- 1T-tin(IV) selenide (P3̄m1), ε_biax = +1% in the (0001) plane: vdW-DF volume 30.7 Å^3/atom; vs measured: unstrained SnSe2 (P-3m1): volume 25.74 Å³/atom (diffraction)